First-principles data

We ran r²SCAN on InTe [Pnnm, #58] (remark: doubtful: it relaxed to a cell whose proportions differ from the given one's by over 8%) and found that its formation energy from the elements is -0.4 eV per atom. When InTe (I4/mcm) is measured, the formation enthalpy is -71.2 kJ/mol (298.15 K, direct synthesis in a calorimetric bomb).

When Sr₂CaSe₃ [P3̄m1, #164] is calculated with r²SCAN (remark: without LO-TO splitting), the top zone-centre optical mode is 232 1/cm.